Q: What does DFT (PBEsol) give for CaCl2 [Fm-3m] (+3% biaxial strain in the (001) plane)?
A: The volume is 25 Å³/atom.
Experimentally, unstrained CaCl2 (Pnnm) has a volume of 28.09 Å³/atom (diffraction).

Task: estimate the r2SCAN+D3(BJ) result for YBr [P-3m1] (on the lattice of YI).
Answer: mean distance to the nearest neighbour 2.945 Å and mean distance from the Br site to its 3 nearest neighbours 2.945 Å

Task: estimate the DFT (PBEsol) result for Zn3PbSe2Te2 [Cm] (+1.2% biaxial strain in the (010) plane).
Answer: longest distance from Se to its first shell of neighbours 2.473 Å and strain normal to the (010) plane -0.926 %

Q: What does PET-OMAD-S (machine-learned potential) give for K3Cl2Br [I4/mmm] (+2% uniaxial strain along [110])?
A: The energy relative to the unstrained cell is 1.367 meV/atom and the uniaxial stress, positive in tension is 0.649 GPa.

Q: What does revPBE give for MnSe [P63/mmc] (remark: not the ground state)?
A: The magnetic moment is 2.3 μB/atom.

Q: What does DFT (PBE) give for ScAlN2 [R-3m] (+2% biaxial strain in the (11-20) plane)?
A: The lattice constant c is 15.12 Å, the density is 4.022 g/cm³, the mean distance to the nearest neighbour is 2.137 Å, the shortest distance from N to its first shell of neighbours is 2.105 Å, the longest distance from N to its first shell of neighbours is 2.245 Å and the strain normal to the (11-20) plane is -0.852 %.

Q: What does PET-OMAD-S+D3(BJ) (machine-learned potential) give for HfSSe [P3m1] (+1.5% uniaxial strain along [1-100])?
A: The lowest optical phonon at the zone centre (negative if imaginary) is 113.1 cm⁻¹.

Task: estimate the DFT (PBEsol) result for MgZn4O5 [R3m] (+2% biaxial strain in the (10-10) plane, other dimensions held).
Answer: hole mass (harmonic mean over directions) 0.506 m_e, energy relative to the unstrained cell 8.525 meV/atom and mean in-plane stress, positive in tension 5.849 GPa